DFT results

1. CsPb$_2$F$_5$ [I4/mmm, tetragonal], -0.8% [100] uniaxial strain: r2SCAN+rVV10+SOC mean atomic volume 18.5 Å³/atom
2. CaZn$_2$P$_2$ [P$\bar{3}$m1, trigonal], +1.5% [11$\bar{2}$0] uniaxial strain: PET-MAD-S 1.6 (machine-learned potential) mean atomic volume 19.2 Å³/atom; vs expt.: unstrained CaZn2P2 (P-3m1): volume 19.31 Å³/atom (diffraction)
3. cubic perovskite KTaO$_3$, +1% [111] uniaxial strain: DFT (PBEsol) mean atomic volume 12.7 Å³/atom; vs expt.: unstrained KTaO3 (Pm-3m): volume 12.69 Å³/atom (298 K, diffraction)
4. spinel ZnGa$_2$O$_4$ [Fd$\bar{3}$m, cubic], +1.5% [110] uniaxial strain: SevenNet-0+D3(BJ) (machine-learned potential) mean atomic volume 10.7 Å³/atom